Simulation summary

formula	space group	case	functional	electron affinity [eV]	experiment
Hg6Si2O7	C2/m	free-standing 2D crystal, 2-layer	HSEsol	3.92	-
zinc-blende ZnS	F-43m	(110) surface, 9.6 Å film	HSE06@PBE	3.45	electron affinity = 3.8 eV ((110) face, photoemission ionisation energy minus band gap)
AlGa2As3	P3m1	(11-20) facet, 6.1 Å thick film	HSE06@PBE	4.58	-
MnP2GeSe6	C2	free-standing 2D crystal, 1-layer	rev-vdW-DF2	4.57	-